CsSrCaLaMg8Al8N16 in I-4 by r²SCAN → G-modulus 83 GPa, elastic modulus (E) 207 GPa
Y2Si2O7 in #15 by r2SCAN+rVV10 → G-modulus 45 GPa, elastic modulus (E) 121 GPa [lab value: Y2Si2O7 (C2/m): shear modulus 65 GPa; Y2Si2O7 (beta (type C), C2/m): Young's modulus 188 GPa (ceramic, 300 K, nanoindentation)]
CaCd(AsO4)(OH) in #15 by r²SCAN → G-modulus 30 GPa, elastic modulus (E) 80 GPa
ordered Zr0.5Ti0.5N in #166 by r²SCAN → G-modulus 167 GPa, elastic modulus (E) 415 GPa
Ta2WC3 in #194 by r²SCAN → G-modulus 215 GPa, elastic modulus (E) 536 GPa
Co2V2O7 in #2 by r²SCAN → G-modulus 39 GPa, elastic modulus (E) 101 GPa
ordered Sr0.25Ca0.75CuN in #115 by r²SCAN → G-modulus 51 GPa, elastic modulus (E) 130 GPa
Ti3WAl2 in #164 by r²SCAN → G-modulus 82 GPa, elastic modulus (E) 208 GPa
LaAl2N3 in #36 by PBEsol → G-modulus 66 GPa, elastic modulus (E) 174 GPa
Ir19Al17Si25 in #119 by r²SCAN → G-modulus 62 GPa, elastic modulus (E) 167 GPa
W2Pt in #129 by LDA → G-modulus 116 GPa, elastic modulus (E) 313 GPa
Fe5Co2Al in #51 by r²SCAN → G-modulus 94 GPa, elastic modulus (E) 238 GPa
CsCuMo3O10 in #62 by r2SCAN+U → G-modulus 25 GPa, elastic modulus (E) 64 GPa
TbCoSi3 in #107 by r²SCAN → G-modulus 79 GPa, elastic modulus (E) 197 GPa
BaNbO3 in Cmcm by r2SCAN+rVV10 → G-modulus 88 GPa, elastic modulus (E) 227 GPa
La3Bi2Se in P-3m1 by r2SCAN+rVV10 → G-modulus 33 GPa, elastic modulus (E) 84 GPa
La3Ti20N30 in #10 by r²SCAN → G-modulus 81 GPa, elastic modulus (E) 208 GPa
K3Sc4Te8 in #166 by r2SCAN+rVV10 → G-modulus 17 GPa, elastic modulus (E) 42 GPa
TlTa12S8 in #5 by r²SCAN → G-modulus 30 GPa, elastic modulus (E) 76 GPa
ScNiP in Pnma by r²SCAN → G-modulus 97 GPa, elastic modulus (E) 242 GPa
Ba4Fe6O12Te in #217 by r2SCAN+U+rVV10 → G-modulus 22 GPa, elastic modulus (E) 60 GPa
ZnPt2Ru3O12 in #35 by r²SCAN → G-modulus 87 GPa, elastic modulus (E) 232 GPa
Nb3Ni11TlSb2 in #123 by r²SCAN → G-modulus 38 GPa, elastic modulus (E) 100 GPa
WRu2Ir in #63 by r²SCAN → G-modulus 208 GPa, elastic modulus (E) 521 GPa
Sr7Sb2O12 in #155 by r²SCAN → G-modulus 50 GPa, elastic modulus (E) 126 GPa
LiNiAu6 in #225 by r²SCAN → G-modulus 28 GPa, elastic modulus (E) 78 GPa
RhPdCu2ZnAl3 in #129 by r²SCAN → G-modulus 52 GPa, elastic modulus (E) 140 GPa
In4GeTe4 in P-3m1 by r2SCAN+rVV10 → G-modulus 15 GPa, elastic modulus (E) 36 GPa
NiPd3AuCdAl3 in #38 by r²SCAN → G-modulus 44 GPa, elastic modulus (E) 120 GPa
Bi2In2Se5 in P-3m1 by r2SCAN+rVV10 → G-modulus 19 GPa, elastic modulus (E) 50 GPa
La12Mo11O36 in #1 by r2SCAN+U → G-modulus 54 GPa, elastic modulus (E) 146 GPa
VSb2I2 in P-3m1 by r2SCAN+rVV10 → G-modulus 13 GPa, elastic modulus (E) 33 GPa